Computed values

With rVV10, we obtain for CoCO$_{3}$ [R$\bar{3}$c] a spin moment of Co of 2.48 μB. Calculations on Co$_{2}$MnGe [Fm$\bar{3}$m] with HSEsol yield a spin moment of Co of 1.12 μB and a spin moment of Mn of 3.48 μB. When Co2MnGe (Fm-3m) is measured, the ordered moment is 0.93 μB (for Co, XMCD) and the ordered moment is 3.25 μB (for Mn, XMCD).